Simulation summary

## manganese aluminum silicide MnAl2Si in P4_2/mnm, no. 136
r2SCAN+rVV10 results
ρ_calc: 3.78 g/cm^3
energy above the convex hull of competing phases: 96 meV per atom
cohesive energy per atom: 4.11 eV per atom

## Hf3Be2B4 in C2/m
r²SCAN results
modulus of rigidity: 198 GPa
Young's modulus E: 452 GPa

## 1T-CrTe2
r2SCAN+rVV10 results
remark: the magnetic order is undecided
largest atom-resolved magnetic moment: 2.96 μ_B
magnetization: 0.38 T
unsigned degree of spin polarisation at E_F: 29 %
min(E_non-FM) − E_FM: 2 meV per magnetic atom
expt.: saturation moment per atom = 0.7 μB (magnetisation)

## stannite CuZn2InS4 in I-42m, no. 121
r2SCAN+rVV10 results
cell volume per atom: 20.1 Å³/atom

## Cd3Te2Se in Imm2
r2SCAN+rVV10 results
net magnetic moment μ: 0.00 μB/atom

## cobalt copper antimonide CoCuSb2 in P-3m1, no. 164
r²SCAN results
remark: the magnetic order is undecided
largest atom-resolved magnetic moment: 0.27 μ_B
magnetization: 0.05 T
unsigned degree of spin polarisation at E_F: 19 %
min(E_non-FM) − E_FM: 2 meV per magnetic atom

## scandium nickel zinc nitride Sc24NiZn12N12 in Amm2, no. 38, spin polarization neglected
r²SCAN results
E_form: -1.21 eV per atom

## rutile-type TaO2
r²SCAN results
modulus of rigidity: 114 GPa
Young's modulus E: 301 GPa